CsCl-type LaZn [Pm-3m], substitutional Al impurity at the Zn site, 1 in 16
functional: r2SCAN
substitution energy: -0.09 eV

Au2Na [Fd-3m], Pb substituting for Na, 1 in 8
functional: PBE+D3(BJ)
mean density of states in a window of roughly ±0.4 eV centred on E_F: 0.298 states/eV per atom

W2MoN3 [Amm2]
functional: LAK
mean density of states in a window of roughly ±0.4 eV centred on E_F: 0.528 states/eV per atom

Ni3In2Bi2 [C2/m], (001) surface, 10.2 Å film
functional: r2SCAN
vacuum work function: 4.27 eV

NaAgCo2O4(010) surface [C2/m], 5.7 Å film
functional: PET-MAD-S 1.6 (machine-learned potential)
surface energy γ: 1.75 J m⁻²

Sb4S3SeTe2, substitutional Pb impurity at the Sb site (site 3 of 4) in a sheet, 1 in 16
functional: PBEsol
remark: doubtful
vacuum work function: 5.29 eV

MgZn3O4 [Pm-3m], neutral Mg-on-Zn antisite, 32-atom cell, from the pure elements
functional: PBE
defect formation energy: -2.89 eV

W2S3Se [P3m1]
functional: HSE06@PBE
computed widest gap in the density of states around E_F: 1.315 eV
computed HOMO-LUMO gap: 1.315 eV

Ti4CN3(010) surface [C2/m], 6.0 Å film
functional: r2SCAN
mean density of states in a window of roughly ±0.2 eV centred on E_F: 0.498 states/eV per atom

alpha-PbO2-type TiO2(001) surface, 9.8 Å film
functional: r2SCAN
valence band maximum below the vacuum level: 7.28 eV
measured: TiO2 (P42/mnm): ionisation energy 7.36 eV (single crystal, (001) face, photoelectron spectroscopy)

Ir2SbAsS2 [P2_1]
functional: PBEsol
E_form: -0.58 eV per atom

NaSbO2 [C2/c]
functional: r2SCAN
volume per atom: 15.3 Å^3/atom

Au5Cd8 [I-43m], Ag substituting for Au (13-fold site), 1 in 10
functional: PBE
substitution energy: 0.15 eV

Cd2TeSe [P-4m2]
functional: PBE
mixing enthalpy with respect to F-43m CdTe and F-43m CdSe: 13.60 meV per atom

InGaSeTe [Cm], freestanding sheet, 1 layer
functional: LDA
cleavage energy E_cl: 0.19 J m⁻²

WMo3S4Se4 [P3m1], neutral vacancy on the S sublattice (site 2 of 4), 36-atom cell, from the pure elements
functional: MACE-MPA-0+D3(BJ) (machine-learned potential)
defect formation energy: 3.11 eV